Formula  Space group  Theory  Formation energy per atom [eV atom⁻¹]  expt.
L12 FePd₃  -  HSEsol  -0.31  formation enthalpy -63.99 kJ/mol (high-temperature direct synthesis calorimetry)
tetragonal zirconium trialuminide  -  PBE+D3  -0.51  formation enthalpy -206.4 kJ/mol, or -0.5348 eV/atom (D023 tetragonal (tI16), 298 K, solution calorimetry in liquid Al)
Sc₅Si₃  P6₃/mcm  LAK  -0.74  formation enthalpy -719.1 kJ/mol (solute-solvent drop calorimetry at 1473 K)
scheelite-type strontium molybdate  -  PET-MAD (a learned potential that was trained on r²SCAN), at its own relaxed structure and not DFT's  -2.77  formation enthalpy -1561.1 kJ/mol, or -2.6966 eV/atom (298 K)
HfAu  P4/nmm  DFT (PBE)  -0.55  -
GaMo₄S₈  F4̄3m  vdW-DF2  -0.83  -
Hg₃Se₂Br₂  C2/m  DFT (r2SCAN)  -0.46  -
zinc-blende CdTe  F-43m  HSEsol  -0.54  formation enthalpy -100.5 kJ/mol (zincblende, 298.15 K)
manganese bromide (MnBr₂)  P3̄m1  vdW-DF3-opt2  -0.76  formation enthalpy -91 kcal/mol (298 K)
Li₂In₂GeS₆  Cc  vdW-DF-cx  -0.80  -
zirconium silicon sulfide (ZrSiS)  P4/nmm  HSEsol  -1.43  -
Li₂ZnGe  F4̄3m  DFT (PBEsol)  -0.35  -